DFT results

delafossite CuRhO2 (R-3m) (+1.5% biaxial strain in the (0001) plane) was studied in PBEsol, where its V/N equals 11.7 A^3/atom. In the lab, unstrained CuRhO2 (R-3m) shows a volume of 11.71 Å³/atom (diffraction). Within PET-MAD-S 1.6 (machine-learned potential), MgCd2Zn3O6 (#21) (biaxial ε_∥ = -0.5%, (010) plane) is found to have a V/N of 13.1 A^3/atom. tin dioxide (SnO2) (#180) was studied in r2SCAN, where its V/N equals 22.7 A^3/atom. When SnO2 (P42/mnm) is measured, the volume is 11.92 Å³/atom (diffraction). BaPbHf2O6 (#123) (P = 10 GPa) was studied in rSCAN, where its V/N equals 13.4 A^3/atom. Within PET-OMat-S (machine-learned potential), CuAu-ordered Al0.5Ga0.5N is found to have a V/N of 11.2 A^3/atom. Mg2TiSiO6 (R3) (+1.6% biaxial strain in the (10-10) plane) was studied in PBE, where its V/N equals 10.0 A^3/atom. Within CHGNet 0.3.0+D3(BJ) (machine-learned potential), H2Sb2HfO6 (#164) (remark: doubtful: it relaxed to a cell whose proportions differ from the given one's by over 8%) is found to have a V/N of 13.9 A^3/atom. ordered Ga0.75Al0.25N (#8) (biaxial ε_∥ = +1%, (100) plane) was studied in LDA, where its V/N equals 11.1 A^3/atom. Within PBE+D3(BJ), zinc tin nitride (ZnSnN2) (#187) is found to have a V/N of 14.9 A^3/atom. Within LDA, GeTiO4 (#4) (remark: doubtful) is found to have a V/N of 16.2 A^3/atom. Ga4As3P (Pmm2) was studied in GFN1-xTB (tight binding), where its V/N equals 23.6 A^3/atom. ordered GaAs0.8Sb0.2 (#8) (+3% axial strain in the [010] direction) was studied in PBEsol, where its V/N equals 24.4 A^3/atom.